Simulation summary

Within r²SCAN, the (101) surface of Y3Ru2Ni (P4/mmm) (9.6 Å film) is found to have a calculated band gap of 0.00 eV. Within B1WC, Al3 As3 Ga3 P1 Sb2 (Cm) is found to have a calculated band gap of 1.57 eV. The (111) surface of Ti3Ga (Pm-3m) (6.9 Å film) was studied in HISS, where its calculated band gap equals 0.00 eV. Within HISS, the (110) face of Ag8 In3 (C2/m) (t_film = 11.2 Å) is found to have a calculated band gap of 0.00 eV. Pd4 Pt1 Ru1 Sc8 Zn2 (C2/m) was studied in HISS, where its calculated band gap equals 0.00 eV. Within r²SCAN, the (001) face of Ba1 F6 Sn1 (Fm-3m) (t_film = 13.6 Å) is found to have a calculated band gap of 6.13 eV. The (001) surface of B20 NiSi (P213) (4.5 Å film) was studied in optPBE-vdW, where its calculated band gap equals 0.00 eV. Experiment gives bulk NiSi (Pnma) a band gap of 0 eV (a metal, no gap). The (010) face of Al2 O3 (P21/c) (t_film = 6.0 Å) was studied in PBEsol, where its calculated band gap equals 3.63 eV. As measured, bulk Al2 O3 (phase not stated) has a band gap of 8.7 eV (approximate value). Within PBEsol+DMFT, B1 Fe6 Si2 (P-62m) is found to have a calculated band gap of 0.00 eV. The (10-10) face of Ag1 Pt1 (P-3m1) (t_film = 9.6 Å) was studied in r²SCAN, where its calculated band gap equals 0.00 eV. Within HSE06, Ag1 Cu3 S8 Sn2 Zn2 (P1) is found to have a calculated band gap of 0.83 eV. Within HSE12, the (11-20) surface of CoPt2Pd (R-3m) (8.1 Å film) is found to have a calculated band gap of 0.00 eV. Within r²SCAN, Cu2 Ni3 Ti1 (Imm2) is found to have a calculated band gap of 0.00 eV. Within HISS, the (010) face of Fr1 H1 Po1 (Amm2) (t_film = 6.2 Å) is found to have a calculated band gap of 0.59 eV. Within HSE06, the (100) surface of BaSrW2O8 (I-4m2) (7.8 Å film) is found to have a calculated band gap of 6.25 eV. Cl1 F1 O9 Pb2 Ti4 (Cm) was studied in LDA, where its calculated band gap equals 2.16 eV. Within r²SCAN, the (010) face of Cs2 Sb1 Tl1 (P21/m) (t_film = 7.1 Å) is found to have a calculated band gap of 0.57 eV. Within PBEsol+SOC, Al3 Co1 Ru2 (P4/nmm) is found to have a calculated band gap of 0.00 eV. Within LDA (VWN), the (110) face of Ag8 Sc1 (I4/mmm) (t_film = 12.2 Å) is found to have a calculated band gap of 0.00 eV. The (10-10) surface of Cd2ZnSe3 (P31m) (18.8 Å film) was studied in PBEsol, where its calculated band gap equals 1.14 eV. In the lab, bulk Cd2ZnSe3 (alloy, P63mc) shows a band gap of 1.99 eV (295 K, photoluminescence). A thin film exposing the (10-11) face of Sr1 Zn2 (ca. 14 Å thick, outermost strontium exchanged for barium) was studied in r²SCAN, where its calculated band gap equals 0.00 eV. Within HSE06, the (101) face of scheelite-type CaWO4 (t_film = 4.7 Å) is found to have a calculated band gap of 6.58 eV. Within HSE06, Co5Pt2 (C2/m) is found to have a calculated band gap of 0.00 eV. Ag2 Sn1 Te3 (Fdd2) was studied in HISS, where its calculated band gap equals 0.47 eV. In the lab, Ag2 Sn1 Te3 (phase not stated) shows a band gap of 0.08 eV (electrical).